Computed values

Calculations on FeTa5 [No. 123] with r²SCAN+rVV10 yield a volume per atom of 16.7 A^3/atom.

Calculations on Ni8Ru [No. 139] with r²SCAN yield a volume per atom of 11.0 A^3/atom.

With SevenNet-l3i5 (machine-learned potential), we obtain for InO3Si [No. 162] a volume per atom of 13.7 A^3/atom.

Calculations on PdNiSn [P-62m] with PBEsol yield a volume per atom of 15.3 A^3/atom.

Calculations on RbPS3 [Immm] with r²SCAN yield a volume per atom of 28.3 A^3/atom.

Calculations on Al8Co3RuTa2Ti2 [No. 42] with PBEsol yield a volume per atom of 14.6 A^3/atom.

Calculations on xenotime-type scandium arsenate with rSCAN yield a volume per atom of 11.6 A^3/atom.

With r²SCAN+rVV10, we obtain for MoNb3NiTi [No. 139] a volume per atom of 16.0 A^3/atom.

With PBEsol, we obtain for In2Al2PSbAs2 [Cmm2] a volume per atom of 26.2 A^3/atom.

With PBEsol, we obtain for Ag2Hg6BiSbO12 [R-3] a volume per atom of 15.6 A^3/atom.

Calculations on Al2W5 [No. 166] with r²SCAN yield a volume per atom of 15.6 A^3/atom.

Calculations on Au8Sn [No. 139] with MS-B86bl yield a volume per atom of 17.6 A^3/atom.

With PET-OMat-S+D3(BJ) (machine-learned potential), we obtain for Ba2InO3Br [P4/nmm] a volume per atom of 20.3 A^3/atom.

Calculations on Ag4La5Sn [No. 123] with PET-OMat-S (machine-learned potential) yield a volume per atom of 28.7 A^3/atom.

With PBEsol, we obtain for Pb2SSc6 [No. 164] a volume per atom of 21.8 A^3/atom.

Experimentally, NiSi (Pnma) has a volume of 12.15 Å³/atom (diffraction). Calculations on MnP-type nickel monosilicide with vdW-DF2 yield a volume per atom of 13.2 A^3/atom.

Calculations on Ni4Ta3 [No. 139] with PBEsol yield a volume per atom of 13.5 A^3/atom.

With HSE06+D3, we obtain for Al2Ga2S2SeTe [No. 6] a volume per atom of 25.2 A^3/atom.

With PET-MAD-S 1.6 (machine-learned potential), we obtain for AsIRa2 [No. 166] a volume per atom of 47.2 A^3/atom.

Calculations on In3PtSn2Sr3 [No. 189] with r²SCAN-L yield a volume per atom of 28.1 A^3/atom.

With AM05, we obtain for B4C4CaSr [No. 97] a volume per atom of 11.3 A^3/atom.

With MACE-MPA-0 (machine-learned potential), we obtain for Co2InY2 [No. 15] a volume per atom of 20.2 A^3/atom.

Calculations on Rb2Al2Se3S [P1] with PET-MAD-S 1.6 (machine-learned potential) yield a volume per atom of 31.1 A^3/atom.

With PET-OMat-S (machine-learned potential), we obtain for AlGaGe6Ni8Y4 [No. 121] a volume per atom of 16.0 A^3/atom.

With PBEsol, we obtain for AgAl3Y4 [No. 123] a volume per atom of 22.8 A^3/atom.

With EAM (force field), we obtain for D019 Co3Pt a volume per atom of 11.7 A^3/atom.

Calculations on Au4Cu2Li2Zn [No. 12] with PBEsol yield a volume per atom of 14.5 A^3/atom.

With PET-OMAD-S (machine-learned potential), we obtain for Ag3CuGa4Pt8 [No. 71] a volume per atom of 14.7 A^3/atom.

With PBEsol, we obtain for As2Bi3La6Sb [No. 5] a volume per atom of 32.6 A^3/atom.

Calculations on Ni2SeY2 [No. 166] with PBEsol yield a volume per atom of 19.6 A^3/atom.

Calculations on Nb3CoBi [P21/m] with r²SCAN yield a volume per atom of 18.6 A^3/atom.

Calculations on TaW6 [No. 148] with r²SCAN yield a volume per atom of 16.2 A^3/atom.